{"formula": "FePt2Ni", "sg": "P4/mmm", "xc": "LAK", "remark": "doubtful: it includes the strain energy of another functional's geometry", "formation enthalpy [eV atom⁻¹]": -0.35}
{"formula": "KScSe2", "sg": "R-3m", "xc": "LAK", "average volume per atom [Å^3/atom]": 26.7}
{"formula": "rock-salt PbTe", "sg": "Fm-3m", "case": "+2.4% [111] uniaxial strain", "xc": "r²SCAN", "calculated E_gap [eV]": 0.88, "lab value": "unstrained PbTe (rock salt, Fm-3m): band gap 0.31 eV (300 K)"}
{"formula": "CdCu2O3", "sg": "Pmmn", "xc": "DFT-LDA", "formation enthalpy [eV atom⁻¹]": -0.84}
{"formula": "Al4CS4", "sg": "Cmc2_1", "xc": "GGA-PBEsol", "bulk elastic modulus [GPa]": 68}
{"formula": "WGeSi", "sg": "C2/c", "xc": "GGA-PBEsol", "average volume per atom [Å^3/atom]": 14.1}
{"formula": "ScCuOTe", "sg": "P4/nmm", "xc": "PET-OMat-S (machine-learned potential)", "lowest zone-center optical phonon frequency (negative if imaginary) [cm⁻¹]": 49.96}
{"formula": "Mg2ScPd2", "sg": "C2/m", "case": "+1.6% uniaxial deformation along [001], cell otherwise fixed", "xc": "GGA-PBEsol", "mean NN distance [Å]": 2.745, "shortest Mg–neighbor distance in the first coordination shell [Å]": 2.730, "first-shell Mg bond distance (max.) [Å]": 3.407}
{"formula": "BiSbS2Te", "sg": "P2/m", "xc": "DFT-LDA", "m_e* [m_0]": 0.12}
{"formula": "AuMgCu2", "sg": "P4/mmm", "xc": "HSE", "lowest zone-center optical phonon frequency (negative if imaginary) [cm⁻¹]": 111.8}
{"formula": "LaTi2Ga2", "sg": "I4/mmm", "case": "in the LaSc2Ga2 lattice", "xc": "r²SCAN", "D(E) averaged from about 0.2 eV below to about 0.2 eV above E_F [states/eV per atom]": 0.909, "near-E_F spin polarization [%]": 10.73, "highest spin magnetic moment among all atomic sites [Bohr magnetons]": 1.040, "Drude plasma energy ħω_p averaged over directions [eV]": 3.273, "intraband plasma energy for polarisation parallel to the basal plane [eV]": 2.910, "unscreened plasma frequency along c [eV]": 3.899}
{"formula": "ordered HgTeSe1.5S0.5", "sg": "Cm", "xc": "PET-OMat-S+D3(BJ) (machine-learned potential)", "remark": "without LO-TO splitting", "highest optical phonon frequency at Γ [cm⁻¹]": 279}
{"formula": "ordered Cd0.5Zn0.5SnO3", "sg": "R3", "xc": "r²SCAN", "formation enthalpy [eV atom⁻¹]": -1.67}
{"formula": "Cd3PbSTe3", "sg": "P3m1", "case": "in the Cd3HgSTe3 lattice", "xc": "HSE", "calculated E_gap [eV]": 1.43}
{"formula": "In2TiAlSb2P2", "sg": "P1", "xc": "r2SCAN+rVV10", "total magnetic moment per atom [μB per atom]": 0.12}
{"formula": "ordered Sc0.5Al0.5N", "sg": "R-3m", "case": "at a pressure of 4 GPa", "xc": "r²SCAN", "a-axis length [Å]": 3.023, "c [Å]": 14.69, "crystallographic density D_x [g/cm3]": 4.282, "mean NN distance [Å]": 2.104, "shortest N–neighbor distance in the first coordination shell [Å]": 2.074, "first-shell N bond distance (max.) [Å]": 2.193}
{"formula": "In4N3P", "sg": "P3m1", "xc": "GGA-PBEsol", "average volume per atom [Å^3/atom]": 17.6}
{"formula": "VPd2Cu", "sg": "I4/mmm", "xc": "BLYP", "calculated E_gap [eV]": 0.00}
{"formula": "Ni2PtAg3Bi6", "sg": "R-3", "xc": "PET-OMat-S (machine-learned potential)", "shear sound speed (polycrystalline) [km s⁻¹]": 1.410, "Debye characteristic temperature from elastic data [K]": 163.8}
{"formula": "CaTiO3", "sg": "R-3", "xc": "DFT-LDA", "⟨ε_∞⟩": 4.789, "orientationally averaged refractive index in the long-wavelength limit": 2.188, "signed birefringence (n_ε − n_ω)": -0.252, "lab value": "CaTiO3 (Pnma): electronic permittivity 6 (square of refractive index); CaTiO3 (perovskite, Pnma): refractive index 2.38 (at 589 nm, mean index), size of the birefringence 0.017 (at 589 nm)"}
{"formula": "AuIn3", "sg": "Pmm2", "xc": "HSE12s", "calculated E_gap [eV]": 0.00}
{"formula": "K2BaMgP2", "sg": "P-4m2", "xc": "GW (G0W0@HSE06)", "calculated E_gap [eV]": 1.17}
{"formula": "TiP-type ZrAs", "sg": "P63/mmc", "case": "at 2.5 GPa", "xc": "HSE", "average volume per atom [Å^3/atom]": 19.8, "lab value": "ZrAs (P63/mmc) at ambient pressure: volume 20.16 Å³/atom (diffraction)"}
{"formula": "CaIr2SiPb", "sg": "I4mm", "xc": "PET-OMAD-S (machine-learned potential)", "elastic modulus C44 [GPa]": 41.78, "Poisson's ratio (Voigt–Reuss–Hill average)": 0.295, "aggregate compressional wave velocity V_P [km s⁻¹]": 3.816, "shear sound speed (polycrystalline) [km s⁻¹]": 2.059, "Debye characteristic temperature from elastic data [K]": 254.0}
{"formula": "MoW3O12", "sg": "Pm", "case": "-0.8% biaxial strain in the (001) plane", "xc": "SCAN", "calculated E_gap [eV]": 1.79}
{"formula": "N", "sg": "P6_3/mmc", "xc": "HSE06+D3", "remark": "without LO-TO splitting", "highest optical phonon frequency at Γ [cm⁻¹]": 2556, "lab value": "N2 (Pa-3): highest zone-centre phonon 2328 cm⁻¹ (Raman)"}
{"formula": "In4Al2N3P3", "sg": "C222", "xc": "GGA-PBEsol", "bulk elastic modulus [GPa]": 101}
{"formula": "Sr2ThLi2S5", "sg": "C2/m", "xc": "MACE-MPA-0 (machine-learned potential)", "G_VRH [GPa]": 24.61, "E_Hill [GPa]": 62.93, "Poisson's ratio (Voigt–Reuss–Hill average)": 0.279, "aggregate compressional wave velocity V_P [km s⁻¹]": 4.415, "shear sound speed (polycrystalline) [km s⁻¹]": 2.446, "Debye characteristic temperature from elastic data [K]": 283.3}
{"formula": "CaAg2S4", "sg": "I41/a", "xc": "HSE", "calculated E_gap [eV]": 0.33}
{"formula": "LaYCu2S4", "sg": "P-3m1", "xc": "GGA-PBEsol", "average volume per atom [Å^3/atom]": 26.8}
{"formula": "γ-InSe", "sg": "R3m", "case": "-2% uniaxial strain along [1-100]", "xc": "r²SCAN", "calculated minimum vertical band gap [eV]": 1.019, "lab value": "unstrained InSe (rhombohedral, R3m): smallest direct gap 1.35 eV"}
{"formula": "Mo4Se3", "sg": "R-3m", "xc": "rVV10", "lowest zone-center optical phonon frequency (negative if imaginary) [cm⁻¹]": -29.92}